[r2SCAN] cubic LuMnCo₄ [F4̄3m, no. 216]: computed electronic band gap = 0.00 eV
[GW (G0W0@r2SCAN)] Sr2GaNbO6 [I4/m]: computed electronic band gap = 5.46 eV [experiment: band gap 3.8 eV (powder, diffuse reflectance)]
[r2SCAN+U] monoclinic Cs₃NiO₂(O₂)₂ [C2, no. 5]: computed electronic band gap = 0.92 eV
[DD-r2SCANH with spin-orbit coupling] RhVO4 [Pnc2]: computed electronic band gap = 0.75 eV
[HSE06] monoclinic TiSnF₈ [P2, no. 3]: computed electronic band gap = 6.30 eV
[HSE06] tetragonal LaTeBr [P4/nmm, no. 129]: computed electronic band gap = 1.14 eV
[HSE06] hexagonal NaTlS₂ [P6₃/mmc, no. 194]: computed electronic band gap = 1.45 eV
[GW (G0W0@r2SCAN)] cubic Ba₂AuBi [Fm3̄m, no. 225], start: r²SCAN: computed electronic band gap = 0.96 eV
[HSE06] RbKMg2F6 [Fm-3m]: computed electronic band gap = 9.64 eV
[r2SCAN+U] monoclinic Na₂NiFeO₄ [Pc, no. 7]: computed electronic band gap = 0.59 eV
[HSE06] trigonal NaSbF₆ (sodium antimony hexafluoride) [P312, no. 149]: computed electronic band gap = 7.78 eV
[r2SCAN+rVV10] tetragonal Rb₃MgH₅ [I4/mcm, no. 140]: computed electronic band gap = 3.38 eV